crystal	symmetry	system	theory	remark	result	lab value
AuI	Fddd	-	DD-r2SCANH	-	calculated widest gap near the Fermi level 3.155 eV; calculated gap between filled and empty levels 3.155 eV	-
Cd8S4SeTe3	Cm, no. 8	-	HSE06	-	calculated widest gap near the Fermi level 1.025 eV; calculated gap between filled and empty levels 1.025 eV	-
HfSn4S6Se4	P3m1, no. 156	neutral Se vacancy (VSe) (site 3 of 4), cell size N_atoms = 45	HLE16	-	calculated widest gap near the Fermi level 0.704 eV; calculated gap between filled and empty levels 0.704 eV	-
Zr3GeO8	I-42m, no. 121	Se replacing Ge (SeGe), substituted fraction x = 1/4	B3PW91	-	calculated widest gap near the Fermi level 4.860 eV; calculated gap between filled and empty levels 4.860 eV	-
ZrS3	P2_1/m, no. 11	Te replacing Zr (TeZr), substituted fraction x = 1/8	r2SCAN0	-	calculated widest gap near the Fermi level 2.784 eV; calculated gap between filled and empty levels 2.784 eV	undoped ZrS3 (monoclinic, P21/m): optical gap 2.17 eV (single crystal, optical transmission)
Sn2Se3Te	Pm, no. 6	neutral antisite Se on the Te sublattice (SeTe), cell size N_atoms = 24	HSE06+D3(BJ)	-	calculated widest gap near the Fermi level 0.710 eV; calculated gap between filled and empty levels 0.710 eV	-
K2AcBiSe4	P2/m, no. 10	neutral Cu in an interstitial position (Cu_i), cell size N_atoms = 32	TM	-	calculated widest gap near the Fermi level 1.744 eV; calculated gap between filled and empty levels 0.000 eV	-
HfTi5N4O6	Cm, no. 8	vanadium replacing Ti (site 2 of 5), substituted fraction x = 1/15	GW (G0W0@r2SCAN)	doubtful	calculated widest gap near the Fermi level 1.372 eV	-
BaMoO4	C2/c, no. 15	Ir replacing Mo (IrMo), substituted fraction x = 1/4	HSE06	doubtful	calculated widest gap near the Fermi level 1.918 eV	undoped BaMoO4 (scheelite, I41/a): optical gap 4.47 eV (powder, ball-milled 30 min at 850 rpm, crystallite size 27 nm, UV-Vis absorption)
zircon-type ScVO4	I4_1/amd, no. 141	S replacing O (S_O), substituted fraction x = 1/24	DD-r2SCANH	-	calculated widest gap near the Fermi level 3.902 eV; calculated gap between filled and empty levels 3.902 eV	undoped ScVO4 (I41/amd): optical gap 3.49 eV (77 K, lowest band of the luminescence excitation spectrum)
BaTiO3	C2221	P substituting for O (site 3 of 5), 1 in 18	HSE06	-	calculated widest gap near the Fermi level 0.750 eV; calculated gap between filled and empty levels 0.000 eV	undoped BaTiO3 (perovskite): band gap 3.4 eV (thermal gap (electron-hole ionisation enthalpy), extrapolated to 0 K)
Sn2S3Te	-	P replacing S (PS) (site 2 of 3) in a sheet, substituted fraction x = 1/18	HSE06	-	calculated widest gap near the Fermi level 0.733 eV; calculated gap between filled and empty levels 0.000 eV	-
Ag4HgGe2S7	Cc, no. 9	Cu replacing Ag (CuAg) (site 2 of 4), substituted fraction x = 1/8	PBEsol	-	calculated widest gap near the Fermi level 0.372 eV; calculated gap between filled and empty levels 0.372 eV	-
Be2H4BNO3F2	R3, no. 146	neutral Be interstitial (Be_i), cell size N_atoms = 52	r2SCAN+D3(BJ)	-	calculated widest gap near the Fermi level 5.909 eV; calculated gap between filled and empty levels 5.909 eV	undoped Be2H4BNO3F2 (R32): optical gap 8.12 eV (UV absorption edge)
alpha-Sb2Te3	-	Si replacing Te (SiTe) (3-fold site), doped with 4.76% silicon	HSE06	-	calculated widest gap near the Fermi level 0.242 eV; calculated gap between filled and empty levels 0.048 eV	undoped Sb2Te3 (layered quintuple-layer structure, R-3m): band gap 0.2 eV (scanning tunneling spectroscopy)
CsNbCl6	R-3m	-	PBE0	-	calculated widest gap near the Fermi level 3.921 eV; calculated gap between filled and empty levels 3.921 eV	-
Cs2K2HgAs2	R-3m, no. 166	-	HSE06	-	calculated widest gap near the Fermi level 1.268 eV; calculated gap between filled and empty levels 1.268 eV	-
Si13C	Imm2, no. 44	-	HSE06	-	calculated widest gap near the Fermi level 0.427 eV; calculated gap between filled and empty levels 0.427 eV	-
CuHgF5	C2/m, no. 12	-	HSE06	doubtful	calculated widest gap near the Fermi level 2.362 eV	-
BeCdHgS3	P3m1, no. 156	-	CAM-B3LYP	-	calculated widest gap near the Fermi level 4.669 eV; calculated gap between filled and empty levels 4.669 eV	-
Hg3ZrSe2Cl6	P2_1/c, no. 14	neutral Hg vacancy (VHg) (site 1 of 2), cell size N_atoms = 24	HSE06+D3	-	calculated widest gap near the Fermi level 1.766 eV; calculated gap between filled and empty levels 1.754 eV; net spin moment of the cell 2 μB; largest spin moment on one atom 0.575 μB	-
Ga2Al5N7	Imm2, no. 44	C replacing N (CN) (site 2 of 4), doped with 7.14% carbon	HSE06	-	calculated widest gap near the Fermi level 1.984 eV; calculated gap between filled and empty levels 1.263 eV; net spin moment of the cell 1 μB; largest spin moment on one atom 0.478 μB	-
MgCdZn2Te4	R3m, no. 160	neutral Te vacancy (VTe) (next to 3 Mg and 1 Zn), cell size N_atoms = 32	evGW@r2SCAN	-	calculated widest gap near the Fermi level 1.757 eV; calculated gap between filled and empty levels 1.757 eV	-
FrAuSe	Cmcm	Hg substituting for Au, 12.5% Hg	HSE06	doubtful	calculated widest gap near the Fermi level 0.972 eV	-